formula; space group; case; theory; remark; result; experiment
monoclinic CoCu; No. 12; -; DFT (LDA); -; net magnetic moment 0.74 μB per atom; -
monoclinic CaSc₂ZrO₆; No. 14; -; rigid-ion Morse (force field); -; volume 12.8 Å³ per atom; -
rock-salt KCl; Fm-3m; (110) surface, 15.8 Å film; DFT-PBE; -; ionization potential 5.79 eV; KCl (Fm-3m): ionisation energy 8.6 eV (slow-electron absorption)
hieratite (K₂SiF₆); -; (110) facet, film thickness 5.7 Å; DFT (LDA); -; calculated smallest direct gap 6.643 eV; bulk K2SiF6 (Fm-3m): optical gap 9.6 eV (powder, 7.3 K, exciton peak in synchrotron VUV luminescence excitation spectrum)
Nb5Ge3; I4/mcm; Bi substituting for Ge (9-fold site), 8.33% Bi; DFT-PBE; -; density of states within about 0.4 eV of the Fermi level 0.488 states/eV per atom; -
rhombohedral Al₂PAs; No. 160; -; HSE03; -; calculated band gap 1.89 eV; -
orthorhombic tridymite (SiO2); C2221; (110) surface, 13.1 Å film; DFT-PBEsol; -; calculated band gap 1.63 eV; bulk SiO2 (amorphous, fused silica): band gap 9.0 eV (298 K)
trigonal TiWN(112̄0) surface; No. 156; film thickness 4.5 Å; DFT (LDA); doubtful: it includes the strain energy of another functional's geometry; surface energy 3.22 J/m²; -
monoclinic Pt₂Ni₃(100) surface; No. 12; film thickness 3.7 Å; DFT-PBEsol; doubtful: it includes the strain energy of another functional's geometry; surface energy 2.84 J/m²; -
MgCdHg₂Br₈; -; 2D sheet; PBEsol+D3(BJ); -; ionization potential 6.92 eV; -
rhombohedral In₅P₃As₂(112̄0) surface; No. 160; film thickness 4.3 Å; DFT-PBE; -; surface energy 0.41 J/m²; -
monoclinic Si₃Ge₃N₈; No. 6; neutral vacant Si site (site 1 of 3), 28 atoms per supercell; PBEsol+D3(BJ); -; "net spin moment of the cell 4 μB; largest spin moment on one atom 0.677 μB"; -
alpha-SnO; P4/nmm; N substituting for O, 12.5% N; r2SCAN+D3(BJ); -; "lattice constant a 3.773 Å; lattice constant c 4.705 Å; mean distance from the doped site to its 4 nearest neighbours 2.163 Å; change in volume per atom -2.858 %"; -
HfSnN₂Cl₂; -; 2D sheet; LAK; doubtful: it includes the strain energy of another functional's geometry; formation energy -1.21 eV per atom; -
SiGe; R3m; Al substituting for Si (next to 1 Ge and 3 Si), under +0.5% of biaxial strain in the (0001) plane ({111} on the underlying cubic axes), 1 in 16; SevenNet-0 (machine-learned potential); -; substitution energy 0.25 eV; -
B2 CoFe; Pm-3m; (110) surface, 8.0 Å film; revPBE; -; net magnetic moment 2.28 μB per atom; -
hexagonal Cu₂SnBi(112̄0) surface; No. 187; film thickness 8.5 Å; MS2; doubtful: it includes the strain energy of another functional's geometry; surface energy 0.84 J/m²; -
bcc Fe; Im-3m; (001) surface, 21.3 Å film; DFT-PBE; -; work function 3.93 eV; work function 4.68 eV (bcc, single crystal, (001) face)
hexagonal ZrOs₂; No. 194; W at the Zr position, 1 in every 12 substituted; rev-vdW-DF2; -; density of states within about 0.4 eV of the Fermi level 0.881 states/eV per atom; -
HfSiSn2O8; Immm; -; SevenNet-0 (machine-learned potential); -; "transverse speed of sound in a polycrystal 3.558 km/s; elastic Debye temperature 525.0 K"; -
A-type La₂O₃; -; As at the O position (6-fold site), 1 in every 18 substituted; PBE+D3; -; "net spin moment of the cell 1 μB; largest spin moment on one atom 0.314 μB"; -
orthorhombic FeCoNi₂; No. 47; -; DFT-PBEsol; -; "density of states within about 0.2 eV of the Fermi level 1.823 states/eV per atom; mean Fermi velocity 1.738 10⁵ m/s; spin polarisation near the Fermi level 9.82 %; largest spin moment on one atom 2.430 μB"; -
Ni3In2Sb2; C2/m; -; DFT-PBEsol; -; formation energy -0.21 eV per atom; -
monoclinic Ge₄SSe₃; No. 6; -; DFT (LDA); -; "calculated widest gap near the Fermi level 0.855 eV; calculated gap between filled and empty levels 0.855 eV"; GeS0.25Se0.75 (alloy, Pnma): band gap 1.27 eV (nanostructure, diffuse reflectance)